NaCl-type potassium bromide (+3% uniaxial strain along [111], other dimensions held) was studied in GW (G0W0 from r²SCAN), where its theoretical smallest valence-to-conduction band gap at the same k-point equals 7.272 eV. Experiment gives unstrained KBr (Fm-3m) a band gap of 7.4 eV.

Within hybrid DFT (HSE06), β-Ga2Se3 [Cc] (-0.5% uniaxial strain along [010]) is found to have a theoretical smallest valence-to-conduction band gap at the same k-point of 2.116 eV, an E_strained − E_unstrained of 0.130 meV atom⁻¹ and an applied uniaxial stress (σ > 0 for tension) of -0.225 GPa. Experimentally, unstrained Ga2Se3 (β, Cc) has a band gap of 1.98 eV (300 K, electrical).

SrAl2ZrO6 [P4/mmm, #123] was studied in HSEsol, where its theoretical smallest valence-to-conduction band gap at the same k-point equals 3.744 eV.

wurtzstannite Cu2HgGeS4 (at 4 GPa) was studied in r²SCANh, where its theoretical smallest valence-to-conduction band gap at the same k-point equals 1.234 eV. Experiment gives Cu2HgGeS4 (high-temperature orthorhombic, Pmn21) at ambient pressure a band gap of 1.6 eV.

half-Heusler YNiBi [F-43m] (-1% biaxial strain in the (001) plane) was studied in optB88-vdW, where its theoretical smallest valence-to-conduction band gap at the same k-point equals 0.707 eV.

Within HSE06@PBE, CsYCl2Br2 [R3m, #160] is found to have a theoretical smallest valence-to-conduction band gap at the same k-point of 5.632 eV.

Within DFT-PBEsol, Au2AlAsSe4 [I-4, #82] is found to have a theoretical smallest valence-to-conduction band gap at the same k-point of 0.772 eV.

copper aluminum selenide [R3m, #160] was studied in PBE0, where its theoretical smallest valence-to-conduction band gap at the same k-point equals 0.856 eV. As measured, CuAlSe2 (chalcopyrite, I-42d) has a band gap of 2.65 eV (110 K, direct).

gallium monosulfide [R-3m, #166] (+2% biaxial strain in the (10-10) plane) was studied in HSE06+D3, where its theoretical smallest valence-to-conduction band gap at the same k-point equals 2.645 eV, its harmonic mean of the directional hole effective masses equals 0.604 m_0, its E_strained − E_unstrained equals 3.599 meV atom⁻¹ and its avg. in-plane stress (+ = tension) equals 1.527 GPa. Experimentally, GaS (3-layer polytype, R-3m) has a band gap of 2.55 eV (film, room-temperature photoluminescence).

AgCdAlTe3 [Cm, #8] (-0.8% biaxial strain in the (001) plane) was studied in evGW@r²SCAN, where its theoretical smallest valence-to-conduction band gap at the same k-point equals 1.649 eV.

Within HSE06+D3(BJ), YBrClI [P-1, #2] (+1% uniaxial strain along [010]) is found to have a theoretical smallest valence-to-conduction band gap at the same k-point of 3.675 eV and a harmonic mean of the directional hole effective masses of 3.583 m_0.

ScGe2SbTe5 [P3m1, #156] (at 2 GPa) was studied in r²SCAN0 (remark: doubtful), where its theoretical smallest valence-to-conduction band gap at the same k-point equals 1.046 eV.

Within r²SCAN+D3(BJ), C18H14O2S2 [P-1, #2] (at 4 GPa) is found to have a theoretical smallest valence-to-conduction band gap at the same k-point of 1.045 eV.

Within SCAN, Tl2SnH5F [I4mm] is found to have a theoretical smallest valence-to-conduction band gap at the same k-point of 1.853 eV.

Within DFT (r2SCAN), Cs2SrTe2O8 [R-3m, #166] (on the lattice of Cs2SrSe2O8) is found to have a theoretical smallest valence-to-conduction band gap at the same k-point of 3.519 eV.

Within hybrid DFT (HSE06), Cd2InSbO6 [R3, #146] (on the lattice of Mg2InSbO6) is found to have a theoretical smallest valence-to-conduction band gap at the same k-point of 3.317 eV.

KTlO [C2/m, #12] was studied in evGW@r²SCAN, where its theoretical smallest valence-to-conduction band gap at the same k-point equals 3.073 eV.

Sr3ZrTi2O9 [P-3m1, #164] (on the lattice of Ba3ZrTi2O9) was studied in DD-RSH-CAM, where its theoretical smallest valence-to-conduction band gap at the same k-point equals 4.822 eV.

Within hybrid DFT (HSE06), Ruddlesden-Popper Sr2SnO4 [I4/mmm] is found to have a theoretical smallest valence-to-conduction band gap at the same k-point of 4.915 eV and a harmonic mean of the directional hole effective masses of 1.341 m_0. Experimentally, Sr2SnO4 (Cmce) has an optical gap of 4.6 eV (roughly, at an unstated temperature, by optical absorption).

Within GW (G0W0 from r²SCAN), GeC [P3m1] (at 4 GPa) is found to have a theoretical smallest valence-to-conduction band gap at the same k-point of 4.232 eV.

Within DD-RSH-CAM+SOC, SbPbF7 [P-1, #2] (at 4 GPa) is found to have a theoretical smallest valence-to-conduction band gap at the same k-point of 7.571 eV.

Within rVV10, CClN [I4mm] (at 6 GPa) is found to have a theoretical smallest valence-to-conduction band gap at the same k-point of 3.873 eV.

Within r²SCAN+D3(BJ), Ag2CdSiO4 [I-4, #82] is found to have a theoretical smallest valence-to-conduction band gap at the same k-point of 1.000 eV.

NaZrPO5 [C2/c, #15] (+2.4% biaxial strain in the (001) plane) was studied in DD-r²SCANH, where its theoretical smallest valence-to-conduction band gap at the same k-point equals 7.450 eV and its median optical excitation energy equals 13.69 eV.

Within HSE06+D3(BJ), C12H8AuN5O3 [C2, #5] (+1.5% biaxial strain in the (001) plane) is found to have a theoretical smallest valence-to-conduction band gap at the same k-point of 2.402 eV and a harmonic mean of the directional hole effective masses of 1.451 m_0.

Within r²SCAN+D3(BJ)-ATM, CH8AsN3O4 [P2_1/c, #14] is found to have a theoretical smallest valence-to-conduction band gap at the same k-point of 4.680 eV.

ZnAlNO [Pmc2_1, #26] was studied in hybrid DFT (HSE06), where its theoretical smallest valence-to-conduction band gap at the same k-point equals 3.855 eV.

Within hybrid DFT (HSE06), Zr4Rh4SbAs3 [P-43m, #215] (-1.5% uniaxial strain along [001]) is found to have a theoretical smallest valence-to-conduction band gap at the same k-point of 1.690 eV, a harmonic mean of the directional hole effective masses of 0.338 m_0, an E_strained − E_unstrained of 2.198 meV atom⁻¹ and an applied uniaxial stress (σ > 0 for tension) of -2.412 GPa.

orthorhombic tungstia [Pbcn, #60] (-3% biaxial strain in the (001) plane) was studied in HSEsol, where its theoretical smallest valence-to-conduction band gap at the same k-point equals 2.725 eV. In experiments on unstrained WO3 (P21/c), the smallest direct gap is 3.5 eV (direct optical gap, photoelectrochemical).

Within DFT (LDA), C12H4Br4Se2S4 [P-1, #2] (remark: doubtful: the gap is so narrow that the bands may be crossed or inverted) is found to have a theoretical smallest valence-to-conduction band gap at the same k-point of 0.132 eV.

LiBa4Bi3O12 [Im-3m, #229] (+2% uniaxial strain along [111]) was studied in PBEsol+D3(BJ), where its theoretical smallest valence-to-conduction band gap at the same k-point equals 0.449 eV.

CdZn4S2Se3 [Imm2, #44] was studied in BLYP+U, where its theoretical smallest valence-to-conduction band gap at the same k-point equals 1.326 eV.